DFT results

HSE06+D3(BJ) predicts that trigonal HfZrTaTe6 in P3m1 has an electronic DOS in a window of about ±0.2 eV centered on the Fermi energy of 0.276 states/eV per atom.

mBEEF gives TaMo3 in Immm an electronic DOS in a window of about ±0.2 eV centered on the Fermi energy of 0.466 states/eV per atom and a mean Fermi speed of 7.768 10⁵ m/s.

rev-vdW-DF2 gives orthorhombic ordered CuSn0.5Ge0.5O3 in Pmm2 (under biaxial strain of -1.5% in the (001) plane) an electronic DOS in a window of about ±0.2 eV centered on the Fermi energy of 0.480 states/eV per atom, an E_strain of 3.590 meV/atom and a mean biaxial stress (tension positive) of -2.823 GPa.

BLYP predicts that orthorhombic PdSe2 in Pnnm has an electronic DOS in a window of about ±0.2 eV centered on the Fermi energy of 0.543 states/eV per atom.

SCAN predicts that rhombohedral Mg4Au3Ge in R-3m has an electronic DOS in a window of about ±0.2 eV centered on the Fermi energy of 0.277 states/eV per atom.

optB88-vdW predicts that tetragonal Mn3Fe3Pt2Ni2 in P4mm has an electronic DOS in a window of about ±0.2 eV centered on the Fermi energy of 0.798 states/eV per atom, a DOS spin polarization near EF of -5.23 % and a largest on-site spin moment of 3.493 Bohr magnetons.

DFT (LDA) gives rhombohedral Al4BN4As in R3m (pressure: 1 GPa) an electronic DOS in a window of about ±0.2 eV centered on the Fermi energy of 0.108 states/eV per atom.

MS2 gives trigonal BaYCu2Ga2 in P-3m1 (ε_[1-100] = +2.4%, uniaxial) an electronic DOS in a window of about ±0.2 eV centered on the Fermi energy of 0.664 states/eV per atom.

r²SCAN+rVV10 gives cubic PtNi in P213 an electronic DOS in a window of about ±0.2 eV centered on the Fermi energy of 0.793 states/eV per atom, a DOS spin polarization near EF of -61.77 % and a largest on-site spin moment of 1.008 Bohr magnetons. Experiment gives Ni0.5Pt0.5 (alloy, Fm-3m) an ordered moment of 0.28 μB (for Ni, magnetic diffuse neutron scattering).

HISS predicts that tetragonal Fe4IrPdGe2 in P-4m2 has an electronic DOS in a window of about ±0.2 eV centered on the Fermi energy of 0.199 states/eV per atom, a DOS spin polarization near EF of 19.22 % and a largest on-site spin moment of 3.252 Bohr magnetons.

DFT-r2SCAN predicts that trigonal Mg2Y3Al in P-3m1 (constrained to the Mg2Y3In lattice) has an electronic DOS in a window of about ±0.2 eV centered on the Fermi energy of 0.843 states/eV per atom, a polycrystalline shear modulus in the Voigt-Reuss-Hill approximation of 32.22 GPa, an E_Hill of 77.98 GPa, an elastic constant C11 of 102.6 GPa, an elastic constant C12 of 22.84 GPa and an elastic constant C13 of 10.11 GPa.

DFT-r2SCAN gives orthorhombic Ag5Au3 in Amm2 an electronic DOS in a window of about ±0.2 eV centered on the Fermi energy of 0.279 states/eV per atom.

DFT-PBEsol gives orthorhombic W2B3 in Cmcm (constrained to the Cr2B3 lattice) an electronic DOS in a window of about ±0.2 eV centered on the Fermi energy of 0.308 states/eV per atom, a polycrystalline shear modulus in the Voigt-Reuss-Hill approximation of 340.4 GPa, an E_Hill of 883.6 GPa, a VRH Poisson's ratio of 0.298, a polycrystalline longitudinal elastic wave velocity vl of 8.249 km s⁻¹ and a speed of sound (shear waves, polycrystal) of 4.426 km s⁻¹.

MS-PBEl gives MAX-phase Ti2GaC (ε_[0001] = +2.4%, uniaxial) an electronic DOS in a window of about ±0.2 eV centered on the Fermi energy of 0.333 states/eV per atom, an E_strain of 5.660 meV/atom and a uniaxial stress (tension positive) of 5.003 GPa.

r²SCAN+D3(BJ) gives trigonal Ti3S2Te4 in P3m1 an electronic DOS in a window of about ±0.2 eV centered on the Fermi energy of 0.397 states/eV per atom.

AM05 gives rhombohedral AuSbO2 in R-3m (constrained to the InSbO2 lattice) an electronic DOS in a window of about ±0.2 eV centered on the Fermi energy of 1.081 states/eV per atom and a mean Fermi speed of 3.006 10⁵ m/s.